Calculated properties

Calculations on rutile tantalum(IV) oxide with SevenNet-0 (machine-learned potential) yield a mean atomic volume of 12.0 Å³ per atom. As measured, TaO2 (I41/a) has a volume of 11.31 Å³/atom (diffraction).
Calculations on As2 Ga4 P1 Sb1 [P1] with GFN1-xTB (tight binding) yield a mean atomic volume of 24.8 Å³ per atom.
With DFT-PBE, we obtain for Ga5PAs4 [R3m] (+1% biaxial strain in the (0001) plane) a mean atomic volume of 23.5 Å³ per atom.
Calculations on layered lithium cobaltate [R-3m] (+3% biaxial strain in the (0001) plane) with DFT-r2SCAN yield a mean atomic volume of 8.3 Å³ per atom. When unstrained LiCoO2 (R-3m) is measured, the volume is 8.06 Å³/atom (diffraction).